Cu₂LiKBr₄ (No. 23), (001) slab, 4.2 Å thin film | HSE12s | electron affinity 2.3 eV
Sc₂PSe (No. 166) | SevenNet-0 (machine-learned potential) | volume 20 Å³ per atom
PbMnTeO₆ (No. 149), F substituting for O (FO), doped with 5.56% fluorine | DFT (PBEsol) (remark: not the ground state) | net spin moment of the cell 10 μB | largest spin moment on one atom 3.240 μB
Sn₃InAu₄Cd₄ (No. 215) | PET-OMat-S (machine-learned potential) | transverse speed of sound in a polycrystal 1.069 km/s | elastic Debye temperature 124.9 K
RuNb₃Ta₂ (No. 65) | SevenNet-0 (machine-learned potential) | shear modulus (Hill average) 15.18 GPa | Young's modulus (Hill average) 44.40 GPa | Poisson's ratio (Hill average) 0.463 | longitudinal speed of sound in a polycrystal 4.336 km/s | transverse speed of sound in a polycrystal 1.141 km/s | elastic Debye temperature 149.0 K
Bi₂Pd₄Sr (No. 140), Au substituting for Pd (AuPd), doped with 6.25% gold | DFT (PBEsol) | density of states within about 0.4 eV of the Fermi level 0.483 states/eV per atom
Rh₄Ir, film with its surfaces parallel to the (110) planes, thickness ≈ 8 Å, indexed as {210} in the underlying cubic cell, Pt substituted for the outermost Rh | DFT-LDA | calculated band gap 0.0 eV
NiPt₂Ta (No. 59), (100) slab, 8.8 Å thin film | BLYP | work function 4.5 eV
Ca₆SeTe₅ (No. 12), Bi substituting for Te (BiTe) (site 1 of 3), 1 in every 20 substituted | r2SCAN+D3(BJ) | net spin moment of the cell 1 μB | largest spin moment on one atom 0.453 μB
Bi2Te2Se (P21/m), (100) surface, 12.3 Å film | hybrid DFT (HSE06) | calculated smallest direct gap 0.944 eV [experiment: bulk Bi2Te2Se (kawazulite, rhombohedral tetradymite-type, R-3m): band gap = 0.3 eV (single crystal, 295 K, infrared reflectance with Kramers-Kronig analysis)]
Tl₂PdNaF₆ (No. 139), Ge substituting for Tl (GeTl), 1 in every 6 substituted | TM (remark: doubtful: the average over energy may be far from the value at the Fermi level itself, and can even change the other way) | density of states within about 0.4 eV of the Fermi level 0.219 states/eV per atom
Zr₂MgN₃ (No. 62), Zn substituting for Mg (ZnMg), 1 in every 8 substituted | r2SCAN+SOC | density of states within about 0.4 eV of the Fermi level 0.164 states/eV per atom
WNi2 (P6/mmm), (10-10) surface, 3.5 Å film | HISS | density of states within about 0.2 eV of the Fermi level 0.429 states/eV per atom | spin polarisation near the Fermi level -19.23 % | largest spin moment on one atom 1.015 μB
RuPbTeO₆ (No. 149) | MACE-MPA-0 (machine-learned potential) | lowest optical phonon at the zone centre (negative if imaginary) 67.69 cm⁻¹
Ga₂CuBa (No. 63), (001) slab, 10.6 Å thin film | DFT (r2SCAN) | density of states within about 0.2 eV of the Fermi level 0.425 states/eV per atom
Cr12Co3Ru (Fm-3) | DFT (PBEsol) | density of states within about 0.4 eV of the Fermi level 1.315 states/eV per atom | spin polarisation near the Fermi level -1.26 % | largest spin moment on one atom 0.861 μB | energy of mixing from Cr3Ru and Cr3Co in the Pm-3n structure 3.760 meV/atom
NbWMo2 (P4/mmm), neutral Mo-on-W antisite, 32-atom cell, from the pure elements | DFT (PBEsol) | defect formation energy 0.1 eV
NbNi3, (0001) film, about 13 Å thick, with Ta for the outermost Nb | hybrid DFT (HSE06) | density of states within about 0.2 eV of the Fermi level 0.319 states/eV per atom
HfTaN (P4/nmm) | DFT (PBEsol) | volume 14 Å³ per atom
Zn₂Hg₂SeTe₃ (No. 156), (112̄0) slab, 6.6 Å thin film | WC (remark: doubtful: it includes the strain energy of another functional's geometry) | surface energy 0.3 J/m²
SnTi₄SiN₂ (No. 187), C substituting for N (CN), 1 in every 8 substituted | PET-OMat-S (machine-learned potential) | substitution energy 1.4 eV
Pt₂SSe (No. 115), Sb substituting for S (SbS), 1 in every 8 substituted | DFT (PBEsol) | substitution energy 1.9 eV
Sr3TiAl2O9 (P-3m1), In substituting for Al, 1 in 6 | SG4 | density of states within about 0.4 eV of the Fermi level 0.604 states/eV per atom
Ga2AlB5N8 (R3m) | hybrid DFT (HSE06) | energy of formation -0.7 eV per atom
Ti3Rh2In3 (P-62m), Ta substituting for Ti, 1 in 9 | vdW-DF-cx (remark: doubtful: it includes the strain energy of another functional's geometry) | substitution energy 1.0 eV
ZnAuYLa (No. 99), (110) slab, 10.2 Å thin film | hybrid DFT (HSE06) | calculated band gap 0.0 eV
PbCd₂Sn₂SeTe₄ (No. 65) | PET-OMAD-S (machine-learned potential) | volume 29 Å³ per atom
Zn₃Ni₂Ge (No. 227), Mn substituting for Ni (MnNi), 1 in every 8 substituted | DFT (r2SCAN) | density of states within about 0.4 eV of the Fermi level 0.312 states/eV per atom | spin polarisation near the Fermi level -5.44 % | net spin moment of the cell 3.637 μB | largest spin moment on one atom 3.239 μB
HfZnN₂ (No. 156), (112̄0) slab, 6.5 Å thin film | DFT (PBEsol) | electron affinity 2.4 eV
HgAg₂SiSeTe₃ (No. 8), (010) slab, 13.1 Å thin film | HISS | calculated band gap 1.8 eV
In3GaSe4 (Cm), sheet, 2 layers | r2SCAN+rVV10 (remark: doubtful) | ionization potential 5.8 eV
ZnTlLiSe₂ (No. 12), neutral Tl on the Zn site (TlZn), calculated in a cell of 30 atoms | DFT (r2SCAN) | mean outward shift of the defect site's first shell of neighbours 0.260 Å | largest shift of a host atom 0.586 Å